DFT results

rhombohedral Gd2Fe17C3(11-20) surface [R-3m, #166], slab: large by RPBE -> DFT-RPBE adsorption energy E_ads of O -1.85 eV
hafnon (hafnium silicate) by r2SCAN+rVV10 -> shear modulus 116 GPa, modulus of elasticity 299 GPa [measured: Young's modulus 297 GPa (powder, nanoindentation)]
tetragonal Ba11Sr4CaO16(001) surface [I4/mmm, #139] by r2SCAN meta-GGA -> surface formation energy 0.44 J m-2
rhombohedral GaCrO3 [R-3, #148] by r2SCAN meta-GGA -> magnetization M 0.00 μ_B/atom
Ba2NdBiO6 [C2/m] by the study of doping limits (r2SCAN, against HSE06's band edges) -> n-type doping limit below the conduction band minimum 0.21 eV, p-type pinning level E_pin − E_VBM 1.17 eV
L10 PtZn [P4/mmm], (102) surface by r2SCAN+rVV10 -> surface formation energy 2.03 J m-2
orthorhombic lanthanum sulfide [Pnma, #62] by HSE06 hybrid DFT -> calculated VBM–CBM gap 1.74 eV [measured: La2S3 (phase not stated): band gap 2.77 eV]
monoclinic LiLa8Zn7C8 [Cm, #8] by r2SCAN meta-GGA -> magnetization M 0.00 μ_B/atom
orthorhombic HfSnO4 [Cmmm, #65] by r2SCAN meta-GGA -> D_calc 8.09 g/cm³, energy relative to competing phases 26 meV atom⁻¹, energy of cohesion 6.31 eV per atom
cubic PdIn2(110) surface [Fm-3m, #225] by r2SCAN+rVV10 -> WF 4.43 eV
trigonal TaMn3(11-20) surface [P3m1, #156] by r2SCAN meta-GGA -> surface formation energy 2.22 J m-2
half-Heusler TiRhSn by r2SCAN meta-GGA -> ΔHf -0.63 eV per atom
monoclinic AgMo7Se16 [Cm, #8] by r2SCAN+rVV10 -> maximum local moment m_max 0.35 μB, volume magnetization μ0M 0.00 T, magnetic energy difference ΔE = E_other − EFM (lowest-energy other order) -5 meV per magnetic atom
orthorhombic NbRuB [Pmma, #51] by r2SCAN meta-GGA -> D_calc 9.32 g/cm³, energy relative to competing phases 9 meV atom⁻¹, energy of cohesion 6.93 eV per atom, density of states at the Fermi energy 0.52 per eV per atom
monoclinic BaFe3As3 [P21/m, #11] by r2SCAN meta-GGA -> volume per atom 20.8 Å³ per atom
Er2ZnS4 [Pnma] by HSE06 hybrid DFT (remark: 4f levels left out) -> calculated Eg (direct) 3.32 eV, calculated electronic band gap Eg with SOC included 3.28 eV
Na2LiAlP2 [Ibam] by r2SCAN+rVV10 -> bulk modulus B0 42 GPa
Ag2SiO3 [P212121] by r2SCAN meta-GGA -> D_calc 6.01 g/cm³, energy relative to competing phases 13 meV atom⁻¹, energy of cohesion 4.73 eV per atom [measured: density 6070 kg/m³ (orthorhombic)]
AgTaWO6 [Ima2] by G₀W₀@r2SCAN (with r2SCAN's spin-orbit coupling added) -> calculated direct bandgap Eg,dir (G0W0 with SOC) 4.49 eV, calculated energy of the minimum direct gap above Eg in G₀W₀ with SO coupling 0.41 eV
tetragonal ZrTi2Ga4(112) surface [I4/mmm, #139] by r2SCAN meta-GGA -> surface formation energy 1.64 J m-2
monoclinic CuMgO2 [C2/m, #12] by r2SCAN+rVV10 -> D_calc 5.16 g/cm³, energy relative to competing phases 48 meV atom⁻¹, energy of cohesion 4.78 eV per atom
layered cesium antimony iodide by r2SCAN+rVV10 -> shear modulus 7 GPa, modulus of elasticity 19 GPa
rhombohedral Bi2GeTe4 [R-3m, #166] by HSE06 hybrid DFT -> calculated VBM–CBM gap 0.83 eV [measured: band gap 0.2 eV]
monoclinic CsSbS2 [P21/c, #14] by r2SCAN meta-GGA -> volume per atom 33.7 Å³ per atom [measured: volume 32.64 Å³/atom (diffraction)]